compound & space group & case & functional & remark & result & measured \\
\hline
NbTaLu₂O₈ & I-4m2, #119 & - & r2SCAN & - & volume 14.1 Å3/atom & - \\
AlGa₅PAs₅ & Pm, #6 & germanium on the gallium site (site 1 of 5), site fraction 1/10 & PBE & doubtful & substitution energy E_sub 1.16 eV & - \\
WGeSi & C2/m, #12 & (100) surface plane, 4.1 Å thin film & PBE & - & near-Fermi-level density of states (DOS, window half-width ≈ 0.2 eV) 0.496 states/eV per atom & - \\
InZnScO₄ & Imma, #74 & neutral antisite zinc on the scandium sublattice, 28 atoms per supercell & PBE & - & computed E_LUMO − E_HOMO 0.000 eV & - \\
wurtzite AlAs & P63mc & - & PBE0 & - & computed largest eigenvalue gap in the neighborhood of the Fermi level 3.312 eV; computed E_LUMO − E_HOMO 3.312 eV & AlAs (F-43m): band gap = 2.2 eV (298 K) \\
NbTiBa₂O₆ & P4/mmm, #123 & - & PBEsol & - & near-Fermi-level density of states (DOS, window half-width ≈ 0.4 eV) 0.199 states/eV per atom & - \\
WSiC₂ & P3m1, #156 & nitrogen on the carbon site (next to 3 Si and 1 W), site fraction 1/18 & PBE & doubtful: it includes the strain energy of another functional's geometry & substitution energy E_sub -1.14 eV & - \\
MgGe3O4 & Amm2 & - & r2SCAN & doubtful: it includes the strain energy of another functional's geometry & E_f -1.48 eV per atom & - \\
AlInScN₃ & P-3m1, #164 & titanium on the scandium site, site fraction 1/8 & PBEsol & doubtful & net spin magnetic moment per cell 0.124 μB; maximum site-projected spin moment 0.059 μB & - \\
Ge6S2SeTe3 & P1 & - & r2SCAN & - & computed largest eigenvalue gap in the neighborhood of the Fermi level 0.557 eV; computed E_LUMO − E_HOMO 0.557 eV & - \\
niningerite (magnesium sulfide) & - & (001) surface plane, 12.9 Å thin film & HSE06@PBE & - & conduction band minimum below the vacuum level 2.35 eV & - \\
Au3Li & Pm-3m & - & PW91 & doubtful & near-Fermi-level density of states (DOS, window half-width ≈ 0.2 eV) 0.249 states/eV per atom & - \\
In2GaSbAs2 & P3m1 & neutral Ga vacancy (next to 1 As and 3 Sb), 48-atom cell, from the pure elements & PBE & doubtful & ΔEf 2.07 eV & - \\
2H-tantalum disulfide & - & nanosheet, 1 ML & PET-OMat-S (machine-learned potential) & doubtful: it includes the strain energy of another functional's geometry & E_f -1.06 eV per atom & - \\
Sn₂CuAu & P-3m1, #164 & - & SevenNet-0 (machine-learned potential) & - & volume 21.3 Å3/atom & - \\
Ti₂PbCaO₆ & Pmm2, #25 & - & PBEsol & - & computed bandgap energy 2.37 eV & - \\
WMoS4 & Pmmn & sheet, 1 layer & rev-vdW-DF2 & - & E_f -0.94 eV per atom & - \\
AlInP₂ & Cm, #8 & - & r2SCAN & - & volume 23.0 Å3/atom & - \\
Mg₄PBr₅ & P-62m, #189 & (10-10) surface plane, 13.6 Å thin film & r²SCAN+rVV10 & doubtful: it includes the strain energy of another functional's geometry & specific surface energy 0.21 J/m² & - \\
ferroelectric sodium nitrite & - & - & r2SCAN & - & a 3.457 angstrom; unit-cell edge length b 5.383 angstrom; c-axis lattice parameter 5.498 angstrom; ρ 2.240 g/cm³; mean NN distance 1.555 angstrom; minimum interatomic distance 1.266 angstrom & a = 3.502, b = 5.379, c = 5.521 Å (30 K, diffraction, on the paper's own axes), density = 2.164 g/cm³ \\
Sr₂CN₂Cl₂ & C2/m, #12 & (010) surface plane, 10.6 Å thin film & PBEsol & - & ionisation energy 4.73 eV & - \\
WHfS2Se2 & Pm & - & r²SCAN+D3(BJ) & - & Hf–neighbour distance averaged over the 6 closest atoms 2.592 angstrom & - \\
A15 AuTi₃ & - & hafnium on the titanium site, doped with 16.7% hafnium & rev-vdW-DF2 & - & near-Fermi-level density of states (DOS, window half-width ≈ 0.4 eV) 1.094 states/eV per atom & - \\
FeCoSi4 & R-3m & - & PBEsol & - & near-Fermi-level density of states (DOS, window half-width ≈ 0.2 eV) 0.587 states/eV per atom & - \\
AlCrB₃ & Cm, #8 & (010) surface plane, 5.9 Å thin film & PBE & doubtful & vacuum work function 4.26 eV & - \\
Ti₂HfN₃ & Immm, #71 & (010) surface plane, 6.5 Å thin film & PBE & - & vacuum work function 2.66 eV & - \\
NiPd₂IrGe₂ & P-4m2, #115 & (001) surface plane, 12.9 Å thin film & PBEsol & - & near-Fermi-level density of states (DOS, window half-width ≈ 0.2 eV) 0.485 states/eV per atom & - \\
Ag₃CuBr₄ & P-43m, #215 & - & GFN1-xTB (tight binding) & - & incompressibility 41 GPa & - \\
beta-PbLi & - & (110) surface plane, 7.4 Å thin film & PBEsol & - & mean NN distance 3.029 angstrom; height difference between the highest and lowest nuclei in the film 5.060 angstrom; minimum interatomic distance 3.022 angstrom & - \\
Cd₂SeS & R3m, #160 & - & PBE & - & volume 27.8 Å3/atom & - \\
Pd3In2PCl & R3m & neutral Cl vacancy, 28-atom cell, from the pure elements & PBE & doubtful: it includes the strain energy of another functional's geometry & ΔEf 1.25 eV & - \\
MoSi2-type FeAl2 & I4/mmm & neutral H interstitial, 27-atom cell, from the pure elements & PBE & doubtful: it includes the strain energy of another functional's geometry & ΔEf 0.62 eV & - \\